r2SCAN run on LaCe₂Fe₃Ge₉ (space group #42) finished: lattice parameter a = 6.063 Å, unit cell dimension b = 18.20 Å, unit-cell parameter c = 9.909 Å, volumetric mass density = 7.537 g/cm³, avg. NN distance rNN = 2.441 Å, minimum first-shell distance around Ge = 2.245 Å
HSE06+D3 run on InGaAlTe₃ (space group #8), +1.6% biaxial strain in the (001) plane finished: lattice parameter a = 18.42 Å, unit cell dimension b = 4.225 Å, unit-cell parameter c = 10.84 Å, volumetric mass density = 4.866 g/cm³, avg. NN distance rNN = 2.629 Å, minimum first-shell distance around Te = 2.633 Å
PBEsol run on Cu (space group I4/mmm) finished: lattice parameter a = 2.890 Å, unit-cell parameter c = 2.741 Å, volumetric mass density = 9.218 g/cm³, avg. NN distance rNN = 2.461 Å; vs expt.: Cu (fcc, Fm-3m): density 8.9 g/cm³ (298 K)
r2SCAN run on In6PAs5 (space group C222), +1% biaxial strain in the (100) plane finished: lattice parameter a = 6.009 Å, unit cell dimension b = 18.40 Å, unit-cell parameter c = 6.136 Å, volumetric mass density = 5.357 g/cm³, avg. NN distance rNN = 2.621 Å, minimum first-shell distance around In = 2.585 Å
r2SCAN run on BaPd₂Al₅ (space group #71) finished: lattice parameter a = 4.205 Å, unit cell dimension b = 7.345 Å, unit-cell parameter c = 10.27 Å, volumetric mass density = 5.081 g/cm³, avg. NN distance rNN = 2.603 Å
r2SCAN run on In₃Al₂GaN₅As (space group #8) finished: lattice parameter a = 13.06 Å, unit cell dimension b = 3.404 Å, unit-cell parameter c = 8.321 Å, volumetric mass density = 5.756 g/cm³, avg. NN distance rNN = 2.039 Å, lattice parameter β (conventional cell) = 107.0 degrees
r2SCAN run on ThSi2-type YSi2 (space group I41/amd) finished: lattice parameter a = 3.977 Å, unit-cell parameter c = 14.55 Å, volumetric mass density = 4.186 g/cm³, avg. NN distance rNN = 2.582 Å, smallest separation between any yttrium atom and another atom = 3.057 Å; vs expt.: a = 4.04, c = 13.42 Å (alpha-ThSi2 type), density 4.39 g/cm³ (tetragonal, theoretical density)
r²SCAN+D3(BJ) run on C₂H₇N₃S₂ (space group #2), at 3 GPa (remark: doubtful: the cell may not be fully relaxed) finished: lattice parameter a = 4.507 Å, unit cell dimension b = 6.876 Å, unit-cell parameter c = 8.080 Å
r²SCAN+rVV10 run on ordered Sn₀.₅Ge₀.₅Se (space group #31), -0.5% uniaxial strain along [100] finished: lattice parameter a = 3.944 Å, unit cell dimension b = 11.23 Å, unit-cell parameter c = 4.595 Å, volumetric mass density = 5.702 g/cm³, avg. NN distance rNN = 2.651 Å, minimum first-shell distance around Sn = 2.745 Å
r2SCAN run on D022 TaPd₃ (space group #139), at 20 GPa finished: lattice parameter a = 3.809 Å, unit-cell parameter c = 7.822 Å, volumetric mass density = 14.64 g/cm³, avg. NN distance rNN = 2.693 Å, minimum first-shell distance around Ta = 2.693 Å, longest Ta bond length in the first coordination shell = 2.730 Å; vs expt.: TaPd3 (D022, I4/mmm) at ambient pressure: a = 3.88, c = 7.978 Å
r2SCAN run on Ba₂ZnN₂ (space group #139) finished: lattice parameter a = 4.171 Å, unit-cell parameter c = 12.94 Å, volumetric mass density = 5.430 g/cm³, avg. NN distance rNN = 2.148 Å; vs expt.: a = 4.152, c = 13.055 Å (diffraction)
PBEsol run on Pt₃Ni (space group #123), -0.8% uniaxial strain along [001] finished: lattice parameter a = 2.736 Å, unit-cell parameter c = 7.442 Å, volumetric mass density = 19.19 g/cm³, avg. NN distance rNN = 2.619 Å, minimum first-shell distance around Pt = 2.580 Å, longest Pt bond length in the first coordination shell = 2.793 Å
HSE06 run on SrBi₂O₆ (space group #162), at 5 GPa finished: lattice parameter a = 5.507 Å, unit-cell parameter c = 5.169 Å, volumetric mass density = 7.359 g/cm³, avg. NN distance rNN = 2.129 Å, minimum first-shell distance around Sr = 2.500 Å, longest Sr bond length in the first coordination shell = 2.500 Å; vs expt.: SrBi2O6 (P-31m) at ambient pressure: a = 5.541, c = 5.34 Å (diffraction)
HSE06 run on Sn3GeO8 (space group Immm), -0.8% biaxial strain in the (001) plane finished: lattice parameter a = 6.174 Å, unit cell dimension b = 6.554 Å, unit-cell parameter c = 6.642 Å, volumetric mass density = 6.880 g/cm³, avg. NN distance rNN = 1.948 Å, minimum first-shell distance around O = 1.902 Å
r2SCAN run on Ni₂CuAl₄ (space group #160) finished: lattice parameter a = 2.747 Å, unit-cell parameter c = 42.52 Å, volumetric mass density = 5.177 g/cm³, avg. NN distance rNN = 2.464 Å
r²SCAN+D3(BJ) run on C₂Br₃N (space group #14), at 1.5 GPa finished: lattice parameter a = 5.057 Å, unit cell dimension b = 12.90 Å, unit-cell parameter c = 8.433 Å, volumetric mass density = 3.352 g/cm³, avg. NN distance rNN = 1.596 Å